compound  space group  case  theory  remark  result  measured
NiFe₂V  R-3m  with the lattice vectors of MnFe₂Ni  optB86b-vdW  -  N(E) within ~0.2 eV of E_F 1.326 states/eV per atom; Fermi velocity averaged over the Fermi surface 2.344 10⁵ m/s; spin polarisation near the Fermi level -33.87 %; maximum atom-resolved spin moment 2.163 Bohr magnetons  -
ZnMg₃STe₃  R3m  -  r²SCAN  -  enthalpy of formation -1.04 eV per atom  -
half-Heusler SnPtZr  -  [001] axis strained uniaxially by -1.5%  PBEsol  -  V/N 21.0 A^3/atom  -
As₄SiS₈  F-43m  -  DD-PBE0  -  computed band gap E_g 1.45 eV  -
ordered AlSb₀.₇₅As₀.₂₅  Pm-3m  -  LDA  -  K_0 74 GPa  -
Zr₅GeTa₂C₂  I4/mmm  -  r2SCAN+SOC  -  V/N 18.0 A^3/atom  -
Ca2Co4B4ON  Cmmm  -  PBEsol  -  V/N 10.1 A^3/atom  -
Hg2SnGeP4  I-4  -  HSE06  -  computed band gap E_g 0.61 eV  -
CrP2  P63/mmc  -  SOGGA11  -  V/N 14.7 A^3/atom  -
NiAs-type AlP  P6₃/mmc  P = 8 GPa  HSE12s  -  N(E) within ~0.2 eV of E_F 0.090 states/eV per atom  -
SnGe₇Si₄  P1  +0.8% (001) biaxial strain  PBEsol  -  lowest ω_opt(Γ) (< 0 if imaginary) 60.33 cm⁻¹  -
AlScMnS₂Se₂  P1  -  PET-OMat-S (machine-learned potential)  -  Voigt–Reuss–Hill shear modulus 10.07 GPa; VRH-averaged elastic modulus E 27.16 GPa; maximum phonon frequency at Γ (simulation cell) 402.7 cm⁻¹; Voigt-Reuss-Hill Poisson ratio ν_VRH 0.348; longitudinal sound speed in the polycrystalline material 3.690 km s⁻¹; transverse acoustic velocity v_T in polycrystalline form 1.780 km s⁻¹  -
MgCa₂AsSb  Cmc2₁  P = 2 GPa  PBEsol  -  computed lowest direct band-gap energy E_dir 1.037 eV  -
Ru2Pt3  R-3m  +2.4% biaxial strain in the (0001) plane  r²SCAN  -  computed band gap E_g 0.00 eV  -
PtCo₂Mn₉  P-3m1  -  LDA  doubtful: it includes the strain energy of another functional's geometry  enthalpy of formation -0.04 eV per atom  -
Al₂VHf  P4/mmm  -  LDA  -  N(E) within ~0.2 eV of E_F 0.655 states/eV per atom; Fermi velocity averaged over the Fermi surface 3.761 10⁵ m/s  -
hcp Ba  P6₃/mmc  hexagonal close-packed starting structure  OFR2  -  V/N 62.0 A^3/atom  Ba (Im-3m): volume 62.50 Å³/atom (5 K, diffraction)
InYS₂  R-3m  -  optB88-vdW  -  C13 29.50 GPa; C33 87.09 GPa; C44 24.06 GPa; Voigt-Reuss-Hill Poisson ratio ν_VRH 0.265; longitudinal sound speed in the polycrystalline material 4.375 km s⁻¹; transverse acoustic velocity v_T in polycrystalline form 2.473 km s⁻¹  -
Ag₄La  I4/mmm  -  PBEsol  -  ρλ figure of merit for c-axis transport 18.01 10⁻¹⁶ Ω m²  -
MnP-type NiGe  -  +0.8% (010) biaxial strain  r²SCAN  without LO-TO splitting  highest Γ-point phonon frequency 275 cm⁻¹  -
V₂GeC MAX phase  -  -  PBEsol  -  lowest ω_opt(Γ) (< 0 if imaginary) 116.8 cm⁻¹  -
Rb₂CsPF₆  R3  -  mBEEF  -  conduction-band effective mass 1.48 m₀  -
ordered Sr₀.₇₅Ca₀.₂₅Br₂  I4/mmm  -  HSE12s  -  C33 65.73 GPa; C44 4.82 GPa; Voigt-Reuss-Hill Poisson ratio ν_VRH 0.361; longitudinal sound speed in the polycrystalline material 3.323 km s⁻¹; transverse acoustic velocity v_T in polycrystalline form 1.549 km s⁻¹; θ_D from elastic constants 162.0 K  -
ZnCuPdLa  R3m  -  PBEsol  -  N(E) within ~0.2 eV of E_F 0.604 states/eV per atom; Fermi velocity averaged over the Fermi surface 4.898 10⁵ m/s  -
TiRh2  P2/m  -  LDA  -  N(E) within ~0.4 eV of E_F 0.679 states/eV per atom  -
Al₅Cu₄Ru  P4/m  -  PBEsol  -  electron-phonon resistivity at 300 K 12.8 micro-ohm cm  -
NbAg₃S₂TeSe  Cm  under biaxial strain of +2% in the (001) plane, other dimensions fixed  HSE06  -  computed lowest direct band-gap energy E_dir 2.560 eV  -
BaGeF6  R-3  -  PBEsol  -  enthalpy of formation -3.08 eV per atom  -
Ag₃Na₃Sb₂  R-3m  under uniaxial strain of +2% in the [0001] direction, other dimensions fixed  r2SCAN0  -  computed band gap E_g 1.67 eV  -
AlNi₂Mg  P4/mmm  -  PBEsol+DMFT  -  maximum dynamically screened moment of a d shell in the paramagnetic state 0.067 Bohr magnetons; largest equal-time local magnetic moment of any d shell 0.906 Bohr magnetons; mass enhancement m*/m 1.214  -
W₂Pd₂TiHf  Imm2  -  HSE06  without LO-TO splitting  highest Γ-point phonon frequency 296 cm⁻¹  -
ordered SnS₀.₅Se₁.₅  Pmn2₁  -  rev-vdW-DF2  -  computed band gap E_g 0.23 eV  -